Computed values

## ordered WS₀.₅Se₁.₅ (Pmm2, #25)
PET-OMat-S (machine-learned potential) results
remark: doubtful: it includes the strain energy of another functional's geometry
enthalpy of formation: -0.60 eV/atom

## ZnInAsSe (R3m), +4.5% biaxial strain in the (0001) plane
SCAN results
calculated band gap: 0.33 eV

## Ag2S (C2/m), on the lattice of In2S
DFT-r2SCAN results
electronic DOS in a window of about ±0.2 eV centered on the Fermi energy: 0.141 states/eV per atom

## Sn₂PtS₃Se₃ (P3m1, #156), -0.5% axial strain in the [11̄00] direction
DFT (LDA) results
calculated direct gap Eg,dir: 1.119 eV

## RbMnAs (P4/nmm, #129)
DFT (LDA) results
remark: doubtful: this method may have relaxed the cell to another structure than the given one
V/N: 27.9 Å³ per atom
lab value: volume = 26.02 Å³/atom (diffraction)

## Nd2MnReGa2 (P-4m2)
PET-OMat-S (machine-learned potential) results
enthalpy of formation: -0.21 eV/atom

## MnCo₄In₅ (P4/mmm, #123)
PET-OMat-S (machine-learned potential) results
Hill-averaged shear modulus GH: 41.83 GPa
E_Hill: 110.2 GPa
elastic stiffness coefficient c11: 135.8 GPa
elastic stiffness coefficient c12: 80.68 GPa
elastic stiffness coefficient c13: 87.37 GPa
elastic stiffness coefficient c33: 119.4 GPa

## TiIr (P4/mmm, #123)
N12 results
V/N: 14.6 Å³ per atom
lab value: volume = 15.21 Å³/atom (diffraction)

## Ag5Al6 (Immm), on the lattice of Ir5Al6
AM05 results
electronic DOS in a window of about ±0.4 eV centered on the Fermi energy: 0.240 states/eV per atom

## ordered Zr₀.₅Ti₀.₅O₂ (P2₁, #4), applied [010]–[001] shear of +1.12%
DFT-PBEsol results
ΔE vs. the undeformed cell: 0.343 meV per atom
τ_shear: 0.965 GPa

## Co₄CuSe₈ (F4̄3m, #216), -1.2% axial strain in the [001] direction
PBEsol+DMFT results
highest long-lived on-site d-electron moment in the paramagnetic (PM) phase: 0.118 μB
largest instantaneous d-electron local moment: 1.357 μB
QP mass enhancement: 1.160

## Sc₃Ag₃Te₂Se₄ (C2/m, #12), applied [001]–[010] shear of +1.12%
DFT-HSE06 results
calculated direct gap Eg,dir: 1.802 eV
ΔE vs. the undeformed cell: 0.101 meV per atom
τ_shear: 0.121 GPa

## Sc6AlN7 (I4/mmm)
PET-OMat-S (machine-learned potential) results
V/N: 11.2 Å³ per atom

## Cu₃AsS₂Se₂ (Fmm2, #42), ε_biax = +2.4% in the (100) plane, all other strains zero
DFT-r2SCAN results
remark: doubtful
ΔE vs. the undeformed cell: 11.36 meV per atom

## CrP (I41md)
DFT-PBEsol results
calculated band gap: 0.00 eV

## NiPt (Pmma), at 9 GPa
DFT-r2SCAN results
magnetic moment: 0.64 μ_B/atom
lab value: Ni0.5Pt0.5 (alloy, Fm-3m) at ambient pressure: saturation moment per atom = 0.22 μB (average moment per atom)